Computed values

When thortveitite (Sc2Si2O7) (space group C2/m) is calculated with r²SCAN, the volume is 11.5 Å³ per atom. As measured, Sc2Si2O7 (C2/m) has a volume of 11.47 Å³/atom (diffraction).